r2SCAN+rVV10 gives Nd$_3$Bi$_7$ (space group Immm, #71) a volume per atom of 32 A^3/atom.
DFT (r2SCAN) predicts that La2Au17 (space group R-3m) has a volume per atom of 20 A^3/atom.
hybrid DFT (HSE06) gives ordered Ge$_{0.125}$Si$_{0.875}$ (space group P$\bar{4}$3m, #215) a volume per atom of 20 A^3/atom.
DFT (r2SCAN) predicts that SrCaTi$_2$O$_6$ (space group Cmcm, #63) has a volume per atom of 12 A^3/atom.
r2SCAN+rVV10 predicts that (NH$_4$)$_2$S$_5$ (space group P2$_1$/c, #14) has a volume per atom of 13 A^3/atom. Measurements on it find a volume of 13.35 Å³/atom (diffraction).
DFT (r2SCAN) predicts that Fe$_4$Al$_3$ (space group P1, #1) has a volume per atom of 13 A^3/atom.
DFT (r2SCAN) gives TiV$_2$C$_2$ (space group Immm, #71) a volume per atom of 11 A^3/atom.
DFT (r2SCAN) gives CaZn$_2$Sb$_2$ (space group P$\bar{3}$m1, #164) a volume per atom of 25 A^3/atom. Measurements on it find a volume of 25.50 Å³/atom (diffraction).
DFT (r2SCAN) gives Mg$_2$InSbO$_6$ (space group R3, #146) a volume per atom of 11 A^3/atom.
hybrid DFT (HSE06) predicts that CuGaTeS (space group Cc, #9) has a volume per atom of 23 A^3/atom.
DFT (r2SCAN) predicts that CaLaPt (space group P4/mmm, #123) has a volume per atom of 33 A^3/atom.
r2SCAN+U predicts that Li$_4$Ni$_3$Sn$_3$Sb$_2$O$_{16}$ (space group Cm, #8) has a volume per atom of 11 A^3/atom.
DFT (r2SCAN) gives 1212-type TlSr$_2$CaCu$_2$O$_7$ a volume per atom of 13 A^3/atom.
DFT (r2SCAN) gives SiSe (space group Pnma, #62) a volume per atom of 23 A^3/atom.
r2SCAN+rVV10 gives ordered AlSb$_{0.25}$As$_{0.75}$ (space group P$\bar{4}$3m, #215) a volume per atom of 24 A^3/atom.
r2SCAN+rVV10 gives C6H6O8N4 (space group P-1) a volume per atom of 9 A^3/atom. In experiments on C6H6O8N4 (P-1), the volume is 9.03 Å³/atom (200 K, diffraction).
DFT (r2SCAN) predicts that ScMn$_6$Si$_6$ (space group P6/mmm, #191) has a volume per atom of 13 A^3/atom.
DFT (PBEsol) gives LaRhIn (space group P$\bar{6}$2m, #189) a volume per atom of 22 A^3/atom.
DFT (r2SCAN) gives Sr$_2$BiIrO$_6$ (space group C2/m, #12) a volume per atom of 14 A^3/atom.
DFT (r2SCAN) gives L12 Fe$_3$Ge a volume per atom of 12 A^3/atom. Experiment gives Fe3Ge (P63/mmc) a volume of 12.21 Å³/atom (diffraction).
DFT (r2SCAN) predicts that Er$_3$ZrN$_4$ (space group Cmmm, #65) has a volume per atom of 13 A^3/atom.
DFT (r2SCAN) predicts that Zr$_3$Al$_3$C$_5$ (space group P6$_3$/mmc, #194) has a volume per atom of 12 A^3/atom.
DFT (r2SCAN) predicts that ScCo (space group Pm$\bar{3}$m, #221) has a volume per atom of 15 A^3/atom. In the lab, it shows a volume of 15.55 Å³/atom (diffraction).
DFT (r2SCAN) gives LaRu$_2$Si$_2$ (space group I4/mmm, #139) (spin polarisation off) a volume per atom of 18 A^3/atom.